DFT results

Formula; Symmetry; System; Theory; Remark; Result; measured
TaRh2; Cmmm; (010) surface, 17.9 Å film; hybrid DFT (HSE06); -; density of states within about 0.2 eV of the Fermi level 0.297 states/eV per atom; -
MgCd6ZnSe8; P-42m; neutral Cd vacancy (site 2 of 3), 32-atom cell, from the pure elements; TM; doubtful: it includes the strain energy of another functional's geometry; formation energy 3.37 eV; -
LaRhGa; P4/nmm; (100) surface, 8.6 Å film; r²SCAN+D3(BJ)+SOC; -; density of states within about 0.2 eV of the Fermi level 0.664 states/eV per atom; -
RbZn2BO3Br2; R32; neutral missing bromine atom, 36-atom supercell; DFT (PBEsol); -; "net spin moment of the cell 1 μB; largest spin moment on one atom 0.106 μB"; -
Ga2AlAs3; P31m; (10-10) facet, 6.0 Å thin film; hybrid DFT (HSE06); -; surface energy 0.71 J/m2; -
ordered Cs0.5Rb0.5InO; Cm; -; SevenNet-l3i5 (machine-learned potential); -; volume 29.2 Å³/atom; -
ordered ScPt5Sb0.5As0.5; I4/mmm; -; DFT (r2SCAN); -; formation energy -0.81 eV/atom; -
ScBiO3; P-1; neutral Sc-on-Bi antisite, 30-atom cell, from the pure elements; hybrid DFT (HSE06); doubtful: it includes the strain energy of another functional's geometry; formation energy -5.79 eV; -
SnB2TiO6; R-3; neutral missing boron atom, 40-site supercell, all Δμ = 0 relative to the elemental phases; hybrid DFT (HSE06); doubtful: it includes the strain energy of another functional's geometry; formation energy 5.84 eV; -
TaNb2W8; C2/m; -; PET-MAD-S 1.6 (machine-learned potential); -; volume 16.5 Å³/atom; -
BaRhO6I; P312; -; mBEEF; -; calculated smallest direct gap 2.265 eV; -
Ba4SbS2; Cmcm; -; DFT (r2SCAN); -; formation energy -1.80 eV/atom; -
Eu2Se3S; Imm2; -; DFT (r2SCAN); -; net magnetic moment 2.00 μB/atom; -
delta′-NbN; -; substitutional hafnium on the niobium site, site fraction 1/18; OFR2; -; density of states within about 0.4 eV of the Fermi level 0.243 states/eV per atom; -
PbSnSSe; Cm; (010) facet, 18.8 Å thin film; DFT (LDA); -; ionization energy 4.74 eV; -
α-Ta2C; -; substitutional cerium on the tantalum site, site fraction 1/18; SevenNet-0 (machine-learned potential); -; substitution energy 1.07 eV; -
RhNi3Se8; P-3m1; neutral Ni interstitial, 36-atom cell; rVV10; -; density of states within about 0.4 eV of the Fermi level 0.508 states/eV per atom; -
MoVS4; -; neutral missing sulfur atom (next to 1 Mo and 2 V) in a sheet, 36-atom supercell; N12; -; density of states within about 0.4 eV of the Fermi level 0.436 states/eV per atom; -
RbKS; Pnma; (110) surface, 10.6 Å film; N12-SX; doubtful: it includes the strain energy of another functional's geometry; surface energy 0.32 J/m2; -
CaYCu2Ge2; P-3m1; neutral Cu-on-Ge antisite, 24-atom cell, from the pure elements; hybrid DFT (HSE06); doubtful: it includes the strain energy of another functional's geometry; formation energy 1.46 eV; -
beta-Mn2V2O7; C2/m; -; PBEsol+U; -; largest spin moment on one atom 4.514 μB; Mn2V2O7 (alpha, triclinic, P-1): ordered moment 5.19 μB (single crystal, for Mn, 4 K, single-crystal neutron diffraction refinement)
LaAgO; P4/nmm; (100) facet, 6.0 Å thin film; DFT (r2SCAN); -; surface energy 0.82 J/m2; -
Sn2PtS4Se2; Cm; sheet, 1 layer; GLLB-SC; -; mean electron effective mass 0.84 m_e; -
TlPS3; Immm; (110) facet, 15.4 Å thin film; DFT (r2SCAN); -; ionization energy 5.92 eV; -